Computed values

* GaSi5 (Pm-3n): r²SCAN enthalpy of formation 0.18 eV atom⁻¹
* Fe(AsF$_6$)$_2$F (Pnma, no. 62): r2SCAN+U+rVV10 enthalpy of formation -2.33 eV atom⁻¹
* CsLiMgH$_4$ (P2$_1$, no. 4): r²SCAN enthalpy of formation -0.34 eV atom⁻¹
* LaTiVO$_6$ (P$\bar{1}$, no. 2): r²SCAN enthalpy of formation -3.20 eV atom⁻¹
* Zn$_5$O$_4$ (I$\bar{4}$, no. 82): r²SCAN enthalpy of formation -1.39 eV atom⁻¹
* Ru$_2$SiO$_6$ (Pnma, no. 62): r²SCAN enthalpy of formation -1.65 eV atom⁻¹
* BiAlRuTe$_5$ (Pnma, no. 62): r2SCAN+rVV10 enthalpy of formation -0.29 eV atom⁻¹
* Nd$_2$Co$_3$Ga (R$\bar{3}$m, no. 166): r²SCAN enthalpy of formation -0.12 eV atom⁻¹
* BeInAl$_2$SiN$_5$ (P2$_1$, no. 4): HSE06 enthalpy of formation -1.05 eV atom⁻¹
* GeV$_2$O$_7$ (Pa$\bar{3}$, no. 205): r2SCAN+rVV10 enthalpy of formation -2.28 eV atom⁻¹
* Bi2ZnFeTe5 (Pm): r2SCAN+rVV10 enthalpy of formation -0.25 eV atom⁻¹
* MnTe (F$\bar{4}$3m, no. 216): r²SCAN enthalpy of formation -0.59 eV atom⁻¹ [experiment: MnTe (hexagonal, P63/mmc): formation enthalpy -109.2 kJ/mol (298 K)]
* SrO$_2$ (Immm, no. 71): r²SCAN enthalpy of formation -2.08 eV atom⁻¹ [experiment: SrO2 (tetragonal, I4/mmm): formation enthalpy -633.5 kJ/mol (298 K)]
* Fe2AlB2 (Cmmm): GGA-PBEsol enthalpy of formation -0.44 eV atom⁻¹
* La$_2$Zn$_3$P$_4$ (P6$_3$/mmc, no. 194): r2SCAN+rVV10 enthalpy of formation -0.87 eV atom⁻¹
* Cu$_5$O$_4$F (P2/c, no. 13): r²SCAN enthalpy of formation -0.87 eV atom⁻¹
* YNbO$_3$ (Pca2$_1$, no. 29): r²SCAN enthalpy of formation -3.31 eV atom⁻¹
* Ca$_2$TiO$_4$ (Pnma, no. 62), spin-paired calculation: r²SCAN enthalpy of formation -3.39 eV atom⁻¹
* FeTi(BO$_3$)$_2$ (R$\bar{3}$, no. 148): r2SCAN+U enthalpy of formation -2.64 eV atom⁻¹
* GaSi3N5 (P21): r²SCAN enthalpy of formation -1.00 eV atom⁻¹
* CoNi$_2$B$_2$ (Pnnm, no. 58): r²SCAN enthalpy of formation -0.27 eV atom⁻¹
* Ti$_2$GeO$_6$ (Ibam, no. 72): r²SCAN enthalpy of formation -2.71 eV atom⁻¹
* HgIn$_2$Te$_4$ (R$\bar{3}$m, no. 166): optB86b-vdW enthalpy of formation -0.14 eV atom⁻¹
* PbTiO$_3$ (R$\bar{3}$, no. 148): r2SCAN+rVV10 enthalpy of formation -2.37 eV atom⁻¹ [experiment: PbTiO3 (P4mm): formation enthalpy -1191 kJ/mol (single crystal, 298 K, Knudsen effusion mass spectrometry with DSC heat capacities)]
* Rb$_7$InGe$_8$Te$_{12}$ (R3, no. 146), spin-paired calculation: r2SCAN+rVV10 enthalpy of formation -0.49 eV atom⁻¹
* SrZnNiO$_3$ (Pmmn, no. 59): r2SCAN+U enthalpy of formation -1.95 eV atom⁻¹
* FeNi$_4$GeTe$_2$ (R3m, no. 160): r²SCAN enthalpy of formation -0.13 eV atom⁻¹
* Hf$_2$Te$_5$ (P$\bar{3}$m1, no. 164): r2SCAN+rVV10 enthalpy of formation -0.82 eV atom⁻¹
* Y$_4$ScRh$_6$Ge$_6$ (Im$\bar{3}$m, no. 229): r²SCAN enthalpy of formation -1.01 eV atom⁻¹
* FeGa$_2$Ge (Cmc2$_1$, no. 36): r²SCAN enthalpy of formation 0.06 eV atom⁻¹
* Ga$_6$Se (Cmcm, no. 63): r²SCAN enthalpy of formation -0.14 eV atom⁻¹
* ordered Mg$_{0.25}$Hg$_{0.75}$O (C2, no. 5): r2SCAN+rVV10 enthalpy of formation -1.03 eV atom⁻¹